DFT results

formula	space group	system	experiment	theory	remark	volume per atom [Å³/atom]
CW₂Zn	R3̄m	-	-	GGA-PBEsol	-	13
Be4CdTe5	P3m1	-	-	r²SCAN	-	25
Cu₅Ni₂Rh	C2/m	-	-	MACE-MPA-0 (machine-learned potential)	-	12
BrCdI	P6₃mc	at 4 GPa	-	PET-OMat-S+D3(BJ) (machine-learned potential)	-	28
Co₂Ga₂Ge	P3̄m1	(0001)-plane biaxial strain: +2%	-	PET-OMat-S (machine-learned potential)	-	14
Ag₄BiSn	F4̄3m	-	-	SevenNet-l3i5 (machine-learned potential)	-	21
Al2GeTe	I-42d	at 4 GPa	-	HSE06	-	25
CO₂	R3̄c	at 1 GPa	CO2 (Pa-3) at ambient pressure: volume = 14.82 Å³/atom (150 K, diffraction)	HSE06+D3	-	14
CaTiGe2O7	C2	-	-	SevenNet-0 (machine-learned potential)	-	13
C₆F₄I₂	P2₁/c	-	volume = 17.39 Å³/atom (180 K, diffraction)	r2SCAN+D3(BJ)-ATM	-	18
CoHfInPd	P4₂/mmc	-	-	MACE-MPA-0 (machine-learned potential)	-	17
Cs4RbKBi2	P-6	-	-	HSE06	-	55
CaAu5Ge2	Immm	-	-	GGA-PBEsol	-	19
PdPt₅	P4/mmm	-	-	r2SCAN+rVV10	-	15
He	Im-3m	-	-	HSE06+D3	doubtful: two programs disagree under rVV10	13
Au₂GeSe₃	Imm2	-	-	AM05	-	26
MgO₆Zn₅	C222	(010)-plane biaxial strain: -1.6%	-	GGA-PBEsol	-	12
FeMnNi₃Pd₂Pt	Pm	at 1.5 GPa	-	HSE06	doubtful: the cell isn't fully relaxed	14
MgCdZnHgTe4	Pmm2	-	-	PBEsol+D3(BJ)	-	31
GaLaOSe₂	P4/nmm	-	-	MACE-MPA-0 (machine-learned potential)	-	21
LaHfSbO6	P312	+0.5% biaxial strain in the (11-20) plane	-	HSE06	-	14
GaU	Cmmm	Cmmm symmetry prior to relaxation	GaU (Cmcm): volume = 21.03 Å³/atom (diffraction)	LDA	-	19
Al₃Hf₃Hg₂Ir	P6̄2m	at 12 GPa	-	LDA	-	17
Sr3Ca3Si10	C2	-	-	GGA-PBEsol	-	22